When MoRh (R-3m, no. 166) (under -1% of biaxial strain in the (0001) plane ({111} on the underlying cubic axes)) is calculated with DFT (PBEsol), the average DOS within approximately ±0.4 eV of the Fermi level is 0.943 states/eV per atom. We ran DFT-LDA on a sheet of ScCl3 (R-3) (1 layer) and found that its CBM effective mass is 2.07 m₀. We ran r²SCAN+D3(BJ) on an ultrathin sheet of BiSbSeTe2 (C2/m, no. 12) (2 layers) and found that its EA is 4.4 eV. We ran PBEsol+D3(BJ) on an ultrathin sheet of ordered In0.5Ga0.5Se (R3m, no. 160) (1 layer) and found that its computed energy gap is 1.7 eV. When ordered Ba0.5Sr0.5Si2 (I-4m2, no. 119) is calculated with PET-OMAD-S (machine-learned potential), the wavenumber of the lowest-lying optical phonon at the Brillouin zone centre (negative if imaginary) is 109.5 1/cm. When an ultrathin sheet of 1T-GeI2 (4 layers) is calculated with DFT-LDA, the ionization energy is 5.7 eV. We ran r²SCAN+rVV10 on ScBiSb2Se3Te3 (Pm, no. 6) and found that its computed direct band gap is 0.952 eV. We ran HSEsol on an ultrathin sheet of ZrTiSeS2O3 and found that its ionization energy is 5.6 eV. When the (110) surface of B1 MnO (7.9 Å film) is calculated with DFT (PBE) (remark: not the ground state), the average nearest-neighbor distance is 2.125 angstrom, the slab thickness d between the centres of the outermost atoms is 6.123 angstrom and the minimum nearest-neighbour distance is 2.053 angstrom. When the (001) surface of rock-salt ZrC (Fm-3m) (14.0 Å film) is calculated with DFT (PBEsol), the surface energy per unit area is 1.8 J m-2. Experiment gives ZrC (Fm-3m) a mean surface energy of 0.9 J/m². When ordered RuBr1.5I1.5 (Amm2, no. 38) is calculated with PBE+D2, the average DOS within approximately ±0.4 eV of the Fermi level is 0.639 states/eV per atom. We ran SevenNet-0 (machine-learned potential) on a neutral missing boron atom in Fe2Co21B6 (Fm-3m, no. 225) (29-atom cell, from the pure elements) and found that its formation energy E_f is 1.6 eV. We ran rev-vdW-DF2 on neutral tellurium on the selenium site (site 3 of 4) in WSeTe (P3m1, no. 156) (36-atom cell) and found that its mean outward relaxation of the nearest neighbours around the defect is 0.105 angstrom and its maximum host-atom displacement is 0.105 angstrom. When Pb4HfSnSb2O13 (Cm, no. 8) is calculated with DFT (PBEsol), the mean atomic volume is 14 A^3/atom. We ran HSE03 on a neutral Se interstitial in rock-salt BaSe (Fm-3m) (32-atom cell) and found that its computed largest gap near EF is 2.301 eV and its computed energy gap between occupied and unoccupied states is 2.301 eV. When undoped BaSe (Fm-3m) is measured, the band gap is 3.58 eV. When TlPbI3 (Cmcm) is calculated with r2SCAN meta-GGA, the a-axis length is 4.663 angstrom, the cell parameter along the b axis is 15.29 angstrom and the c lattice constant is 11.89 angstrom. As measured, it has a = 4.625, b = 14.885, c = 11.857 Å (diffraction, on the paper's own axes).